Computed values

r2SCAN meta-GGA run on orthorhombic Re2U, +1% isotropic strain within the (001) plane finished: longest U–neighbour distance in the first coordination sphere = 2.674 angstrom, strain component in the direction normal to (001) = -1.216 %
rVV10 run on C22H12N2O2S (P-1), external pressure of 1.5 GPa finished: mean atomic volume = 9 A^3/atom; vs observed: C22H12N2O2S (P-1) at ambient pressure: volume 10.21 Å³/atom (173 K, diffraction)
GW (G₀W₀@r²SCAN) run on ordered Mg0.4Zn0.6S0.4Te0.6 (R3m) finished: theoretical minimum direct band gap = 1.924 eV
DFT (PBEsol) run on S2SnSr (R-3m) finished: enthalpy of formation = -1.3 eV/atom
DD-RSH-CAM run on lithium niobate-type GeO3Zn, -2.4% isotropic strain within the (11-20) plane finished: strong-absorption onset (α = 10 μm⁻¹) = 6.537 eV, optical reflectance for 589 nm light = 8.991 %, refractive index n (λ = 589 nm) = 1.857, k (589 nm) = 0.000, refractive index n (λ = 193 nm) = 2.169, k (193 nm) = 0.120
rVV10 run on H2I4LaY (C2/m), at the lattice parameters of LaScH2I4 (remark: doubtful: the result may have an error that comes from the set-up or the analysis) finished: hole effective mass mh* harmonically averaged over directions = 2.593 m₀
DFT-LDA run on Be5Fe (F-43m), ε_[001] = +1.5%, uniaxial finished: net magnetization = 0.2 μB per atom
DFT (PBEsol) run on C2Cr2N3Si3 (R3m), external pressure of 16 GPa finished: electronic density of states near the Fermi level (within about 0.2 eV) = 0.412 states/eV per atom, spin polarization around the Fermi energy = -2.57 %, maximum local spin moment = 0.203 μ_B
r2SCAN meta-GGA run on Ba2HfSe4 (I4/mmm) (remark: doubtful) finished: electron effective mass = 0.24 m₀
r2SCAN meta-GGA run on ε-Au3In, +0.75% isotropic strain within the (001) plane finished: cell parameter a = 4.733 angstrom, unit-cell edge length b = 6.070 angstrom, lattice parameter c = 5.160 angstrom, volumetric mass density = 15.81 g/cm^3, mean distance to the closest neighbouring atom = 2.923 angstrom, shortest In–neighbor distance in the first coordination shell = 2.926 angstrom; vs observed: Au3In (Pmmn): a = 4.746, b = 5.864, c = 5.168 Å (X-ray diffraction, on the paper's own axes)
r2SCAN meta-GGA run on Hf2PtSi2 (C2/m) finished: mean atomic volume = 17 A^3/atom
HSE03 run on C6H6TlIO2 (P-1), at the lattice parameters of C6H6AlIO2 finished: theoretical Eg = 3.6 eV
r²SCAN+SOC run on MnPt9Au2 (P4/mmm), +1.5% biaxial strain in the (100) plane, other dimensions held finished: electronic density of states near the Fermi level (within about 0.4 eV) = 0.860 states/eV per atom, maximum local spin moment = 4.040 μ_B, maximum absolute m_orb over all atomic sites = 0.017 μ_B
PET-OMat-S+D3(BJ) (machine-learned potential) run on ordered GaTe0.625Se0.375 (Pm), Pm configuration, 19% heteroatomic pairs finished: energy difference ΔE with respect to the Pm arrangement having 36% dissimilar-atom pairs = 0.235 meV/atom
MACE-MPA-0 (machine-learned potential) run on Ge2SSe2Sn (Imm2) (remark: without LO-TO splitting) finished: highest Γ-point phonon frequency = 209 cm-1
HSE06 hybrid DFT run on Y2Co5P2 (P4/mmm), +1.5% biaxial strain in the (001) plane finished: net magnetization = 0.6 μB per atom
r²SCAN+D3(BJ) run on NbSe6Te2Zr3 (P3m1), at the lattice parameters of NbMo3Se6Te2 finished: mean distance to the closest neighbouring atom = 2.653 angstrom, mean Zr-site bond distance (CN = 6) = 2.717 angstrom
PBEsol+DMFT run on C2Hf3N2Ru (R-3m) finished: theoretical Eg = 0.0 eV
DFT-LDA run on CH4 (I-43m), external pressure of 0.5 GPa (remark: without LO-TO splitting) finished: highest Γ-point phonon frequency = 3050 cm-1
r²SCAN+rVV10 run on MnS2 (P63mc), -1.2% biaxial strain in the (0001) plane finished: maximum local spin moment = 3.126 μ_B, average in-plane stress (tensile positive) = -1.968 GPa; vs observed: unstrained MnS2 (pyrite, Pa-3): ordered moment 5 μB (for Mn)
DFT (PBEsol) run on 6H-Ba4O9Ta2 (P6_3/m), ε_[1-100] = +1.2%, uniaxial (remark: without LO-TO splitting) finished: highest Γ-point phonon frequency = 786 cm-1
r²SCAN+rVV10 run on NbSe2Te2Zr (P-3m1) finished: enthalpy of formation = -0.9 eV/atom
DFT (PBEsol) run on FeRuTaTl (F-43m) finished: bulk elastic modulus = 228 GPa
rVV10 run on WRe2S2Se2Te2 (P3m1) finished: electronic density of states near the Fermi level (within about 0.4 eV) = 0.568 states/eV per atom